DFT results

When BeNaSb (P63/mmc, hexagonal) is calculated with r²SCAN, the conduction-band effective mass parallel to the ab plane is 0.57 m_0 and the m_e* along c is 0.42 m_0.

We ran r²SCAN on lanarkite-type Pb2O5Se and found that its electron effective mass at 14° from the a axis is 0.36 m_0, its effective mass of electrons along the crystallographic b axis is 0.50 m_0 and its electron m* at 14° relative to the a–b plane normal is 3.4 m_0.

When Ag5LaBa2Se6 (C2/m, monoclinic) is calculated with r2SCAN+rVV10, the effective mass of electrons along the crystallographic b axis is 0.41 m_0, the electron effective mass at 6° from the a axis is 0.70 m_0 and the electron m* at 6° relative to the a–b plane normal is 9.2 m_0.

When Mg2Nb2MoO8 (C2/c) is calculated with r2SCAN+U, the m_e*[100] is 5.6 m_0, the effective mass of electrons along the crystallographic b axis is 5.9 m_0 and the m_e* (⊥ ab) is 8.1 m_0.

We ran r2SCAN+rVV10 on MgRb3Cs3Cl8 (R-3m, rhombohedral) and found that its conduction-band effective mass parallel to the ab plane is 0.54 m_0 and its m_e* along c is 0.58 m_0.

We ran r2SCAN+rVV10 on CuI (P4/nmm) and found that its conduction-band effective mass parallel to the ab plane is 0.23 m_0 and its m_e* along c is 0.25 m_0. As measured, CuI (F-43m) has an electron mass of 0.3 m_e (quoted handbook value). As measured, CuI (γ, zincblende, F-43m) has an electron mass of 0.3 m_e.

When CaPTe3 (P21/c, monoclinic) is calculated with r2SCAN+rVV10, the effective mass of electrons along the crystallographic b axis is 0.67 m_0, the effective electron mass at 25° to the [101] direction is 0.69 m_0 and the effective electron mass at 8° to the [10−1] direction is 1.8 m_0.

When Bi6TiO16P2 (C2, monoclinic) is calculated with r²SCAN, the effective mass of electrons along the crystallographic b axis is 1.1 m_0.

When C26H30N4S4 (P-1, triclinic) is calculated with r2SCAN+rVV10, the m_e* along c is 1.6 m_0 and the effective electron mass along a direction 19° from [010] is 28 m_0.

When PtBa3S2 (Immm, orthorhombic) is calculated with r2SCAN+rVV10, the m_e*[100] is 0.47 m_0, the effective mass of electrons along the crystallographic b axis is 0.83 m_0 and the m_e* along c is 2.2 m_0.

When ordered Mg0.5Zn0.5MoN2 (P-3m1, trigonal) is calculated with r²SCAN, the conduction-band effective mass parallel to the ab plane is 1.1 m_0 and the m_e* along c is 0.47 m_0.

We ran r²SCAN on Ag4P2S7 (C2/c, monoclinic) and found that its electron m* at 7° relative to the a–b plane normal is 0.64 m_0, its effective mass of electrons along the crystallographic b axis is 0.90 m_0 and its electron effective mass at 7° from the a axis is 1.4 m_0.

When PaAgCsTe3 (P21/m, monoclinic) is calculated with r2SCAN+rVV10, the effective mass of electrons along the crystallographic b axis is 12 m_0.

We ran r2SCAN+U on WSc3O7 (C2221, orthorhombic) and found that its m_e* along c is 1.1 m_0, its effective mass of electrons along the crystallographic b axis is 1.7 m_0 and its m_e*[100] is 2.1 m_0.

We ran r2SCAN+U on FeBO3 (P21/c, monoclinic) and found that its electron effective mass at 3° from the a axis is 28 m_0, its electron m* at 3° relative to the a–b plane normal is 40 m_0 and its effective mass of electrons along the crystallographic b axis is 48 m_0.

When V3YRa2O8 (Cmmm, orthorhombic) is calculated with r2SCAN+U, the m_e*[100] is 0.67 m_0, the effective mass of electrons along the crystallographic b axis is 0.89 m_0 and the m_e* along c is 2.1 m_0.

We ran r2SCAN+rVV10 on Cs2MgZnP2 (Ibam) and found that its m_e*[100] is 0.29 m_0, its m_e* along c is 0.30 m_0 and its effective mass of electrons along the crystallographic b axis is 1.1 m_0.

When Cs2B2S3O13 (P21/c, monoclinic) is calculated with r²SCAN, the effective mass of electrons along the crystallographic b axis is 0.55 m_0, the electron mass 20° off the c-axis is 0.56 m_0 and the effective electron mass at 11° to the [101] direction is 0.59 m_0.

When NbAuS3 (P21/m, monoclinic) is calculated with r2SCAN+rVV10, the effective mass of electrons along the crystallographic b axis is 0.39 m_0, the effective electron mass at 10° to the [101] direction is 0.62 m_0 and the electron effective mass along [10−1] is 0.87 m_0.

We ran r²SCAN on TaNa3F8 (C2/c, monoclinic) and found that its electron effective mass m* along a direction tilted 15° from the reciprocal axis a* is 12 m_0, its effective mass of electrons along the crystallographic b axis is 13 m_0 and its electron mass 15° off the c-axis is 37 m_0.

When BiS2 (C2/m, monoclinic) is calculated with r2SCAN+rVV10, the effective mass of electrons along the crystallographic b axis is 0.18 m_0, the electron effective mass m* along a direction tilted 9° from the reciprocal axis a* is 0.40 m_0 and the electron mass 9° off the c-axis is 3.4 m_0.

When Mg2SbH (P21/m, monoclinic) is calculated with r²SCAN, the electron effective mass at 9° from the a axis is 0.75 m_0 and the electron mass transverse to that direction is 0.28 m_0.

We ran r2SCAN+rVV10 on BaSiTe3 (P-1, triclinic) and found that its effective electron mass along a direction 13° from [010] is 0.57 m_0, its effective electron mass at 19° to the [101] direction is 1.6 m_0 and its electron effective mass m* along a direction tilted 23° from the reciprocal axis a* is 1.8 m_0.

When SnUNa2Se4 (P2/m, monoclinic) is calculated with r2SCAN+rVV10, the effective mass of electrons along the crystallographic b axis is 3.6 m_0.